HSE predicts that a (001) slab of monoclinic AuPdBa4 in C2/c (12.7 Å thick film) has a density of states within about 0.2 eV of the Fermi energy of 0.750 states/eV per atom.

r2SCAN+SOC gives the neutral Sc self-interstitial (Sc(i)) in orthorhombic Sc5Sb4Se in Immm (30-atom supercell, referenced to the pure elements) (remark: doubtful: it includes the strain energy of another functional's geometry) an energy of formation of 3.01 eV.

r2SCAN+SOC predicts that a (110) slab of tetragonal CaSr4Ba in P4/mmm (10.0 Å thick film) (remark: doubtful: the cells may differ in a second way, such as a distortion that only some of them made, so their differences needn't come from the stated change) has a density of states within about 0.2 eV of the Fermi energy of 1.437 states/eV per atom.

Experiment gives undoped BiBaSe3 (orthorhombic BiBaSe3 type, P212121) a band gap of 0.9 eV (powder, 300 K, diffuse reflectance). HSE predicts that the neutral Ba self-interstitial (Ba(i)) in triclinic BiBaSe3 in P-1 (supercell size: 30 atoms) has a calculated width of the largest electronic gap close to EF of 0.849 eV and a calculated electronic gap between occupied and empty levels of 0.849 eV.

GW (G0W0@r2SCAN) gives a (110) slab of delta-lithium aluminum oxide (9.6 Å thick film) (remark: doubtful) a calculated electronic band gap of 6.61 eV.

SG4 gives Cu2ZnZrSe4 in I-42m a calculated electronic band gap of 0.80 eV.

r2SCAN+D3(BJ)-ATM gives rhombohedral Al2Ag5 in R-3m (remark: doubtful: it includes the strain energy of another functional's geometry) a formation energy of -0.01 eV per atom.

GGA-PBEsol predicts that the (100) surface of Zn2Ga2Al3 in C2/m (5.7 Å film) has a specific surface energy of 0.84 J/m^2.

HSEsol gives a (110) slab of tetragonal ZnCoY2 in P4/mmm (7.2 Å thick film) (remark: doubtful: it includes the strain energy of another functional's geometry) a specific surface energy of 1.44 J/m^2.

MACE-MPA-0 (machine-learned potential) gives rhombohedral La4Ba3O9 in R3 a cell volume per atom of 20.1 Å^3/atom.

BEEF-vdW predicts that TiTaSb in I4/mmm has a density of states within about 0.2 eV of the Fermi energy of 0.638 states/eV per atom.

HSE03+SOC gives orthorhombic ZrSrN2 in Imma a density of states within about 0.4 eV of the Fermi energy of 0.101 states/eV per atom.

GGA-PBEsol predicts that cubic TiSnBa2O6 in Fm-3m has an average high-frequency dielectric constant of 5.313, a zero-frequency electronic refractive index (directional average) of 2.305 and a double refraction (ne − no) of 0.000.

PBEsol+DMFT gives Cr-site Fe (Fe(Cr)) (next to 3 Al and 9 Cr) in gamma2-Al8Cr5 (1 in every 10 substituted) a largest long-lived d-shell local moment in the paramagnetic state of 1.031 μB and a largest equal-time local magnetic moment of any d shell of 2.243 μB.

HSE gives Ta-site Li (Li(Ta)) in trigonal tantalum disilicide (TaSi2) in P3_212 (1 in every 9 substituted) a density of states within about 0.4 eV of the Fermi energy of 0.220 states/eV per atom.

HSEsol predicts that a (001) slab of orthorhombic LuAP (LuAlO3) in Pnma (5.1 Å thick film) has a calculated electronic band gap of 4.96 eV.

PBEsol+DMFT predicts that a neutral vanadium-on-W antisite defect (site 2 of 2) in monoclinic VWS2Se2 in Pm (supercell size: 24 atoms) has a largest long-lived d-shell local moment in the paramagnetic state of 0.542 μB and a largest equal-time local magnetic moment of any d shell of 1.844 μB.

r²SCAN gives a (11-20) slab of trigonal AlCoIr2 in P3m1 (6.8 Å thick film) a net magnetic moment μ of 0.52 μ_B/atom.

GGA-PBEsol gives tetragonal Ga2Co3 in P4/mmm a formation energy of -0.23 eV per atom.

HISS gives a 2D sheet of PbGe2Br6 an electron affinity (EA) of 3.96 eV.

GGA-PBEsol gives monoclinic Mg3CaO12 in C2 a formation energy of -1.28 eV per atom.

WC predicts that a (110) slab of tetragonal PtIrSc2 in P4/mmm (9.1 Å thick film) has a workfunction of 4.00 eV.

HSE predicts that a (100) slab of tetragonal AlZn2CaSi in I-4m2 (8.0 Å thick film) has a workfunction of 4.02 eV.

HISS predicts that a (11-20) slab of trigonal ordered Mg0.25Cd0.5Zn0.25Se in P3m1 (4.2 Å thick film) has an electron affinity (EA) of 3.26 eV.